First-principles data

crystal; symmetry; case; experiment; method; remark; ω_max(Γ) [cm⁻¹]
OsGa3 intermetallic; P42/mnm, No. 136; under 3 GPa; -; PBEsol; without LO-TO splitting; 318
H4GeNCl3; R3, No. 146; under 1 GPa; -; HSE06+D3; without LO-TO splitting; 3450
cobalt gallium germanide Co2Ga2Ge; P-3m1, No. 164; -; -; SevenNet-0 (machine-learned potential); without LO-TO splitting; 238
Mg2Al2S3Te2; P-3m1, No. 164; (0001) biaxial strain, ε = -0.8%; -; HSE06+D3; without LO-TO splitting; 579
tantalum ruthenium arsenide TaRuAs; F-43m, No. 216; -; -; PBEsol; without LO-TO splitting; 247
Hf2N2Se; P63/mmc; -; -; HSE06; without LO-TO splitting; 658
GeC (germanium carbide); R-3m, No. 166; (0001) biaxial strain, ε = -1%; -; PBEsol; without LO-TO splitting; 961
TiNi4Au; F-43m; -; -; PBEsol; without LO-TO splitting; 418
calcium iridium nickel silicide CaIrNiSi2; I-4m2, No. 119; -; -; HSE06; without LO-TO splitting; 407
BiSeBr; P21/m; +1.12% shear strain between [010] and [100]; BiSeBr (Pnma): highest zone-centre phonon 180 cm⁻¹ (film, Raman); r²SCAN+D3(BJ); without LO-TO splitting; 183
sodium indium sulfide NaInS2; R3m, No. 160; -; NaInS2 (rhombohedral layered, R-3m): highest zone-centre phonon 293 cm⁻¹ (film, 300 K, Raman); PBEsol; without LO-TO splitting; 285
Zr3Ga; Pmmn; -; -; PET-OMAD-S (machine-learned potential); without LO-TO splitting; 209
α-tin monosulfide; -; +1% uniaxial strain parallel to [001]; -; PBEsol; "doubtful: it relaxed to a cell whose proportions differ from the given one's by over 8%; without LO-TO splitting"; 276
ThNF (thorium nitride fluoride); R-3m, No. 166; -; -; optPBE-vdW; without LO-TO splitting; 544
inverse Heusler Ti2CoAl; -; -; -; EAM (force field); without LO-TO splitting; 265
Mg2Cd4S3Se3; P3m1, No. 156; +2% biaxial (0001) strain at constant perpendicular cell length; -; r2SCAN; without LO-TO splitting; 351
Sr3AlO; Pm-3m; -; -; PET-OMAD-S (machine-learned potential); without LO-TO splitting; 238
Au2Cu2InSn intermetallic; I4mm, No. 107; -; -; MACE-MPA-0 (machine-learned potential); without LO-TO splitting; 161
magnesium silver gallium selenide MgAgGaSe3; Cm, No. 8; -; -; PET-MAD-S 1.6 (machine-learned potential); without LO-TO splitting; 303
BaBi2O4; C2/m; at 6 GPa; -; rVV10; without LO-TO splitting; 626
Ga3GeCN3; Pm, No. 6; under 1.5 GPa; -; PBEsol; without LO-TO splitting; 743
Ba4N2FI; R-3m, No. 166; lattice fixed to that of Ba4N2FBr; -; PBEsol; without LO-TO splitting; 419
nickel copper antimonide NiCuSb2; P-3m1, No. 164; (11-20) biaxial strain, ε = +2%; -; CHGNet 0.3.0 (machine-learned potential); without LO-TO splitting; 166
CaSb2SnO6; R3, No. 146; -; -; PBEsol; without LO-TO splitting; 660
BaAuCuZn; R3m; -; -; PBEsol; without LO-TO splitting; 190
gamma-gallium selenide; R3m, No. 160; +1% uniaxial strain parallel to [1-100]; unstrained GaSe (γ, R3m): highest zone-centre phonon 307.4 cm⁻¹ (single crystal, 298 K, A1 mode, Raman scattering); HSE06+D3; without LO-TO splitting; 310
Rb2PdH6; Fm-3m; +1.6% uniaxial strain along [110]; -; PBEsol; without LO-TO splitting; 1949
vanadium gallium oxide V3GaO8; Cm, No. 8; -; -; SevenNet-l3i5 (machine-learned potential); without LO-TO splitting; 870
YScO3 (yttrium scandate); Imma, No. 74; under 10 GPa; -; r2SCAN; without LO-TO splitting; 760
PH2F3; Cmcm, No. 63; -; -; r²SCAN+D3(BJ); "doubtful: it relaxed to a cell whose proportions differ from the given one's by over 8%; without LO-TO splitting"; 2644
ordered Nb2BSn0.5Ge0.5; P-6m2, No. 187; -; -; PBEsol; without LO-TO splitting; 633
SnSiO4; I-4; at 7.5 GPa; -; r2SCAN; without LO-TO splitting; 955